Calculated properties

[RPBE] CoCu3Zr4(001) (#123), slab: large: E_ads(H) from RPBE = -0.60 eV, E_ads(Cl) from RPBE = -2.51 eV, ΔE_H* − ΔE_Cl* (RPBE) = 1.91 eV
[DD-r2SCANH] B9MgN (#166): computed band gap Eg = 2.62 eV
[r2SCAN+rVV10] AlSeSi (#166): mass density = 3.17 g/cm3, E_hull (compound itself excluded from the hull) = -18 meV/atom, cohesion energy = 4.33 eV/atom
[DFT-r2SCAN] FGdMoO4(10-2) (#14): ionization potential (IP) = 7.89 eV
[DFT-HSE06] orthorhombic antiperovskite Ba3OSi: computed band gap Eg = 0.60 eV [experimental value: band gap = 0.62 eV (orthorhombic inverse perovskite, ceramic, 300 K, diffuse reflectance)]
[DFT-r2SCAN] Pd3Pb2S2 (R-3m): magnetization M = 0.00 Bohr magnetons per atom
[DFT-r2SCAN] Cu2P2Th (#164): formation energy per atom = -0.88 eV/atom
[DFT-r2SCAN] BaO6TeV (#163): B0 = 98 GPa
[BEEF-vdW] EuMgPd (#62): volume per atom = 24.6 A^3/atom [experimental value: volume = 23.96 Å³/atom (diffraction)]
[DFT-HSE06] O8SnTi3 (#3): computed band gap Eg = 4.04 eV
[DFT-r2SCAN] Cu2La3Si3(010) (#63): surface energy γ = 0.81 J m-2
[r2SCAN+rVV10] Ba6O7Y (#148): B0 = 82 GPa
[DFT-r2SCAN] NiTbY2 (#62): shear modulus G = 19 GPa, Young's modulus E = 50 GPa
[the study of doping limits (r2SCAN, against HSE06's band edges)] GeO6Sn2 (#136): lowest Fermi level attainable by p-type doping, referenced to the VBM = 0.74 eV, n-type doping limit below the conduction band minimum = -2.00 eV
[DFT-r2SCAN] Hf16O48TiZn15 (#1) (remark: the magnetic order is undecided): largest atom-resolved magnetic moment = 1.10 Bohr magnetons, magnetization = 0.02 T, energy by which FM order is favored over the best competing order = 0.0 meV per magnetic atom
[DFT-HSE06] O3SrZn2 (#71): computed smallest direct band-gap energy Eg,dir = 3.70 eV